Simulation summary

Calculations on CuPt-ordered AlGaAs2 with GW (G0W0@PBE) yield a computed band gap of 1.74 eV. With DFT-PBE, we obtain for a free-standing 2D crystal of HfSeTe a work function of 4.70 eV. Calculations on Pt2Ni2SiGe3 (space group Pm) (+2.4% uniaxial strain along [010]) with DFT-PBE yield a longest distance from Si to its first shell of neighbours of 2.960 Å and a mean transverse strain of -0.908 %. With DFT-PBE, we obtain for NbTi2N3 (space group Immm) (-1.5% strain applied along the [100] axis) a longest distance from Ti to its first shell of neighbours of 2.161 Å and a mean transverse strain of 0.429 %. With DFT-PBE, we obtain for α-Fe (initial structure: Fmmm) a volume of 11.3 Å³ per atom. When it is measured, the volume is 11.70 Å³/atom (8 K, diffraction). Calculations on a free-standing 2D crystal of TiHfS2Se2 (under an in-plane biaxial strain of -1.6%) with PET-OMat-S (machine-learned potential) yield an energy relative to the unstrained cell of 4.960 meV/atom and a mean in-plane stress, positive in tension of -1.381 N/m. Calculations on cubic LaH2 (I4/mmm starting geometry) with DFT-PBEsol yield a formation energy of -0.68 eV per atom. Experiment gives it a formation enthalpy of -208 kJ/mol (roughly). Calculations on w-AlN with DFT (LDA) (remark: without LO-TO splitting) yield a highest zone-center phonon frequency of 732 cm⁻¹. When AlN (F-43m) is measured, the highest zone-centre phonon is 646 cm⁻¹ (film, infrared spectroscopic ellipsometry). Calculations on NiPS3 (space group C2/m) ((001) biaxial strain, ε = +3%) with PBE0 yield a net magnetic moment of 0.00 μB per atom. Calculations on NbTi3Si2Ge2 (space group Pmmm) with DFT (LDA) yield a density of states within about 0.2 eV of the Fermi level of 0.609 states/eV per atom. With PET-OMat-S (machine-learned potential), we obtain for VHfCSi (space group R3m) a formation energy of -0.52 eV per atom. Calculations on Ni2PdPtFe4 (space group Pmm2) ((100) biaxial strain, ε = -3%) with DFT-PBEsol yield a density of states within about 0.2 eV of the Fermi level of 0.822 states/eV per atom, a spin polarisation near the Fermi level of -47.81 %, a largest spin moment on one atom of 2.784 μB, an energy relative to the unstrained cell of 18.56 meV/atom and a mean in-plane stress, positive in tension of -8.277 GPa. With DFT-PBEsol, we obtain for cubic LaAlO3 (space group Pm-3m) (+1.5% biaxial strain in the (110) plane) a volume of 11.0 Å³ per atom. When unstrained LaAlO3 (Pm-3m) is measured, the volume is 11.08 Å³/atom (diffraction). Calculations on GeSi3O8 (space group C2) ((001) biaxial strain, ε = -2.25%) with DFT-PBE yield a mean electron effective mass of 0.61 electron masses. Calculations on Ru2CaSrO6 (space group P4/mmm) with DFT-PBEsol yield a net magnetic moment of 0.00 μB per atom. Calculations on Rb2TeCl3Br3 (space group R3m) (+4.5% uniaxial strain along [11-20]) with DFT-PBEsol (remark: doubtful) yield a mean electron effective mass of 0.48 electron masses. With DFT-PBEsol, we obtain for AgNb (space group P-6m2) a volume of 17.0 Å³ per atom. Calculations on Mo2RuN3 (space group Cmc21) with MACE-MPA-0 (machine-learned potential) yield a lowest optical phonon at the zone centre (negative if imaginary) of 59.45 cm⁻¹. With DFT-PBEsol, we obtain for tetragonal TiPbO3 (space group P4mm) a bulk modulus of 80 GPa. As measured, it has a bulk modulus of 82.4 GPa (tetragonal perovskite, 298 K, Birch-Murnaghan fit with K0' fixed at 4, high-pressure X-ray diffraction). Calculations on Pb5SSe2Te2 (space group Imm2) with revPBE yield a hole mass (harmonic mean over directions) of 0.142 m_e. With DFT-PBEsol, we obtain for Al3Ti (space group Pmm2) a density of states within about 0.2 eV of the Fermi level of 0.663 states/eV per atom, a shear modulus (Hill average) of 67.12 GPa, a Young's modulus (Hill average) of 165.8 GPa, an energy relative to the I4/mmm structure of 159.9 meV/atom, a Poisson's ratio (Hill average) of 0.235 and a longitudinal speed of sound in a polycrystal of 7.590 km/s. Experiment gives Al3Ti (tI8, I4/mmm) a shear modulus of 93 GPa (polycrystal, average of single-crystal constants). Experiment gives Al3Ti (I4/mmm) a Young's modulus of 215 GPa and a Poisson's ratio of 0.196 (ultrasonic pulse echo). Calculations on HfPtS4 (space group P2/m) (+1.6% biaxial strain in the (001) plane) with LDA (VWN) (remark: doubtful: the k-points may have missed a band edge, or a crossing of bands) yield a mean electron effective mass of 0.44 electron masses. With DFT (r2SCAN), we obtain for Li6MnCl8 (space group Fm-3m) a Poisson's ratio (Hill average) of 0.232, a longitudinal speed of sound in a polycrystal of 5.030 km/s, a transverse speed of sound in a polycrystal of 2.971 km/s and an elastic Debye temperature of 372.2 K. Calculations on YLaO3 (space group P3m1) ((10-10) biaxial strain, ε = +4.5%) with DFT (LDA) yield a volume of 14.8 Å³ per atom. Calculations on PbPdAg2O4 (space group I-4m2) (fixed Ag2PdSnO4 cell) with DFT-PBEsol yield a computed band gap of 0.00 eV. With r2SCAN+rVV10, we obtain for GdTiO2S (space group P4/mmm) a net magnetic moment of 1.38 μB per atom. With DFT-PBEsol, we obtain for NbTiCrN3 (space group P3m1) ((11-20) biaxial strain, ε = -2%) a lattice constant a of 2.972 Å, a lattice constant c of 7.079 Å, a density of 7.078 g/cm³, a mean distance to the nearest neighbour of 2.045 Å, a shortest distance from N to its first shell of neighbours of 2.007 Å and a longest distance from N to its first shell of neighbours of 2.176 Å. Calculations on InLiS2 (space group P3m1) with DFT-PBEsol (remark: doubtful) yield a static dielectric constant of 10.4. Calculations on BaTiO3 (space group Amm2) (+3% uniaxial strain along [010], other dimensions held) with DFT-PBE yield an energy relative to the unstrained cell of 6.656 meV/atom and a uniaxial stress, positive in tension of 5.322 GPa. Calculations on AuCu3-type In3Sc (space group Pm-3m) with DFT (LDA) yield a volume of 21.3 Å³ per atom. When it is measured, the volume is 22.18 Å³/atom (diffraction). Calculations on Ti2SrBaO6 (space group P4mm) with SevenNet-l3i5 (machine-learned potential) yield a formation energy of -3.12 eV per atom. Calculations on Zn3P2O8 (space group C2/c) (+2.4% [010] uniaxial strain, lateral dimensions fixed) with PET-OMat-S (machine-learned potential) yield an energy relative to the unstrained cell of 2.349 meV/atom and a uniaxial stress, positive in tension of 2.378 GPa.